Pb2SSe (R-3m) by DFT-PBEsol => calculated E_gap 0.39 eV [experiment: PbS0.5Se0.5 (alloy, Fm-3m): band gap 0.33 eV (300 K)]
Bi2Sb2S3Te3 (Cm), (010) surface, 4.1 Å film by HSE06@PBE => calculated E_gap 2.08 eV
GaSb, (110) slab, ~11 Å thick, outermost Sb replaced by P by PBE0@PBE => calculated E_gap 1.30 eV
ordered GeS0.5Se0.5 (Pmc21), two-dimensional crystal, 1 monolayer by LAK => calculated E_gap 1.83 eV [experiment: bulk GeS0.5Se0.5 (alloy, Pnma): band gap 1.38 eV (polarised absorption and photoreflectance)]
Si3GeSn2 (Imm2), (100) surface, 8.2 Å film, hydrogen-capped by DFT-r2SCAN => calculated E_gap 0.83 eV
TaWN2 (Imm2) by DFT-PBE => calculated E_gap 0.00 eV
CoNiAs2 (Pnnm), (0 0 1) face, slab thickness = 3.6 Å by DFT-PBEsol => calculated E_gap 0.00 eV
In3Cu5O4 (P2) by DFT-PBEsol => calculated E_gap 0.00 eV
In3Ga2Sb5 (C2), (100) surface, 20.1 Å film by DFT-PBEsol => calculated E_gap 0.53 eV
rhombohedral MoS2 by HSE06@PBE => calculated E_gap 1.35 eV
MgTaNbO6 (P-421m) by HSE06@PBE => calculated E_gap 4.38 eV
ordered Ti0.5Zr0.5GeSi (F222) by LAK => calculated E_gap 0.00 eV
In2Al3GaSb2As4 (C2) by DFT-r2SCAN => calculated E_gap 0.72 eV
PbCdTe2 (R3m), two-dimensional crystal, 2 monolayers by HSE06@PBE (remark: doubtful: the k-mesh, or the interpolation on it, may be too coarse) => calculated E_gap 1.27 eV
ordered HfS0.5Se1.5 (Pm), two-dimensional crystal, 1 monolayer by GLLB-SC => calculated E_gap 1.48 eV [experiment: bulk HfS0.5Se1.5 (alloy, P-3m1): band gap 1.35 eV (300 K, optical absorption edge)]
ordered Ga0.5Al0.5B2As3 (Cm) by HSE06@PBE => calculated E_gap 0.99 eV
ordered AlTe0.5Se0.5 (R3m), two-dimensional crystal, 4 monolayers by HSE06@PBE => calculated E_gap 1.55 eV
VCo2Sn (Fm-3m) by r2SCAN+rVV10 => calculated E_gap 0.00 eV
ZrTaMo (Cmmm), (010) surface, 6.9 Å film by RPBE => calculated E_gap 0.00 eV
ScBN2 (Pmc21) by GW (G0W0@PBE) => calculated E_gap 2.58 eV
In3AlP4 (P3m1), (11-20) surface, 8.1 Å film by DFT-PBEsol => calculated E_gap 1.74 eV [experiment: In3AlP4 (alloy, P63mc): band gap 2.05 eV (nanostructure, 300 K, cathodoluminescence)]
zinc-blende MgO, (1 1 0) face, slab thickness = 11.4 Å by HSE06+D3(BJ) => calculated E_gap 4.43 eV [experiment: bulk MgO (Fm-3m): band gap 7.8 eV]
Nb3Br8 (R-3m), sheet, 2 layers by DFT (LDA) => calculated E_gap 0.23 eV [experiment: bulk Nb3Br8 (layer-dimerized low-temperature phase, R-3m): optical gap 0.37 eV (single crystal, FTIR transmission spectroscopy)]
NbPO5 (P4/nmm) by WC => calculated E_gap 3.11 eV
1T-HfS2 (P-3m1), two-dimensional crystal, 3 monolayers by DFT-r2SCAN => calculated E_gap 1.55 eV [experiment: bulk HfS2 (P-3m1): band gap 1.96 eV]
wulfenite (PbMoO4) by DFT-r2SCAN => calculated E_gap 2.83 eV
InS, two-dimensional crystal by PW91 => calculated E_gap 1.93 eV
NbMoAs2 (P-6m2), (11-20) surface, 6.3 Å film by DFT-PBEsol => calculated E_gap 0.00 eV
B3 AlSb, (1 1 0) face, slab thickness = 8.7 Å by DFT-PBEsol => calculated E_gap 0.66 eV [experiment: bulk AlSb (F-43m): band gap 1.63 eV (300 K, bulk)]
YAl2Si2 (P-3m1), (11-20) surface, 4.2 Å film by DFT-PBEsol => calculated E_gap 0.00 eV [experiment: bulk YAl2Si2 (CaAl2Si2 type, P-3m1): band gap 0 eV (a metal, no gap)]
SnPtS2Se2 (C2/m), two-dimensional crystal, 2 monolayers by rev-vdW-DF2 => calculated E_gap 0.81 eV
baddeleyite-type HfO2, (0 1 0) face, slab thickness = 7.8 Å by HSE03 => calculated E_gap 2.83 eV [experiment: bulk HfO2 (monoclinic, P21/c): band gap 5.7 eV]